Within GGA-PBEsol, B20 CoSi is found to have a formation energy of -0.7 eV per atom. In experiments on it, the formation enthalpy is -24 kcal/mol, or -0.52 eV/atom (FeSi type).

Within MACE-MPA-0 (machine-learned potential), trigonal Li2Pb2Mg2O5 in P-3m1 is found to have a formation energy of -1.8 eV per atom.

Within GGA-PBE, orthorhombic Sc3CoB4 in Immm is found to have a formation energy of -0.3 eV per atom.

orthorhombic VTaO4 in Cmc2_1 was studied in r²SCAN, where its formation energy equals -2.8 eV per atom.

Within GGA-PBE, tetragonal Mn6In2CN in P4/mmm (remark: doubtful: it includes the strain energy of another functional's geometry) is found to have a formation energy of -0.1 eV per atom.

Within GGA-PBE, orthorhombic LiTaO3 in Pnma is found to have a formation energy of -2.6 eV per atom. In the lab, LiTaO3 (rhombohedral, R3c) shows a formation enthalpy of -1416 kJ/mol (powder, 298 K, oxide melt solution calorimetry with thermochemical cycle).

trigonal ordered Zn0.75Hg0.25Se0.25S0.25Te0.5 in P3m1 was studied in WC (remark: doubtful: it includes the strain energy of another functional's geometry), where its formation energy equals -0.4 eV per atom.

Within r²SCAN, trigonal WGeSi2O8 in P3m1 is found to have a formation energy of -2.1 eV per atom.

tetragonal GeInSbS4 in I-4m2 was studied in RPBE, where its formation energy equals -0.2 eV per atom.

cubic NiPt2 in Fm-3m was studied in r²SCAN, where its formation energy equals 0.1 eV per atom.

tetragonal LiScNb2O6 in P4/mmm was studied in PW91, where its formation energy equals -2.6 eV per atom.

Within GGA-PBEsol, Pb2ZrTaO6 in P4/mmm is found to have a formation energy of -2.3 eV per atom.